cubic caesium lithium molybdate; GW (G0W0 from r2SCAN); calculated band gap 7.1 eV; vs measured: optical gap = 4.2 eV (single crystal, optical absorption edge)
LaYAl2O6 (P21/m); G0W0 from r2SCAN; calculated excess of the least direct gap over the band gap by G0W0, before the exciton 0.07 eV